DFT-PBEsol gives the cubic NY(001) surface [Fm-3m, no. 225] (thickness t = 7.2 Å) a calculated lowest direct bandgap of 0.184 eV. Experimentally, bulk NY (Fm-3m) has a smallest direct gap of 1.45 eV (powder, optical absorption edge).
DFT-PBE predicts that orthorhombic N5Ni2ScV2 [Cmmm, no. 65] (remark: doubtful: it includes the strain energy of another functional's geometry) has a formation energy per atom of -0.11 eV per atom.
MACE-MPA-0 (machine-learned potential) predicts that the monoclinic MoW4(110) surface [C2/m, no. 12] (thickness t = 8.5 Å) has a surface energy γ of 3.59 J/m^2.
DFT-r2SCAN predicts that triclinic Se2SnTe2W [P-1, no. 2] has a D_calc of 6.745 g/cm³, a mean nearest-neighbour (NN) spacing of 2.644 Å, a lattice constant a of 7.139 Å, a unit-cell edge length b of 7.862 Å, a lattice parameter c of 8.026 Å and a mean separation ⟨d⟩ between tellurium and its 3 closest neighbors of 2.865 Å.